Calculated properties

Within DFT-HSE06, polar orthorhombic zirconia (+1% biaxial strain in the (010) plane) is found to have a calculated E_gap of 5.5 eV. When unstrained ZrO2 (P21/c) is measured, the band gap is 5.5 eV.
Within DFT-r2SCAN, NaGaIn2Br6 (R-3) (on the lattice of NaGaIn2Cl6) is found to have an avg. NN distance rNN of 2.635 Å and a mean radius of the first coordination shell around the bromine site of 2.478 Å.
Within DFT-PBEsol, ScZrGe2As2 (P4mm) is found to have an electronic density of states near the Fermi level (within about 0.4 eV) of 0.509 states/eV per atom.
Within r2SCAN+rVV10, GeSb₂S₄ (R3̄m) (-3% biaxial strain in the (0001) plane) is found to have an energy relative to the unstrained structure of 16.33 meV/atom and a mean biaxial stress (tension positive) of -3.914 GPa.
Within DFT (LDA), CuGeSbTe (R3m) (+3.6% shear strain between [0001] and [11-20]) is found to have a lowest ω_opt(Γ) (< 0 if imaginary) of 40.35 cm⁻¹.
RbHgInF6 (P312) (on the lattice of RbHgScF6) was studied in DFT-PBEsol (remark: without LO-TO splitting), where its highest phonon wavenumber at q = 0 (without LO–TO splitting) equals 460 cm⁻¹.
FeCu₂Pt (P4/mmm) was studied in BEEF-vdW, where its V/N equals 13 Å3/atom.
BaMgO₂ (P4/nmm) was studied in DFT-r2SCAN (remark: doubtful), where its hole conductivity effective mass (directional harmonic mean) equals 1.535 mₑ.
Within PET-OMat-S (machine-learned potential), InGa3PAs3 (Pmm2) (remark: without LO-TO splitting) is found to have a highest phonon wavenumber at q = 0 (without LO–TO splitting) of 326 cm⁻¹.
Within rVV10, In₂Ga₂S₃Se (Cm) (+3% biaxial strain in the (100) plane, other dimensions held) (remark: without LO-TO splitting) is found to have a highest phonon wavenumber at q = 0 (without LO–TO splitting) of 292 cm⁻¹.
Within optB88-vdW, lead diselenide (I4/mcm) (remark: without LO-TO splitting) is found to have a highest phonon wavenumber at q = 0 (without LO–TO splitting) of 246 cm⁻¹.
MgTaI₄ (R3̄m) was studied in r2SCAN+D3(BJ) (remark: without LO-TO splitting), where its highest phonon wavenumber at q = 0 (without LO–TO splitting) equals 312 cm⁻¹.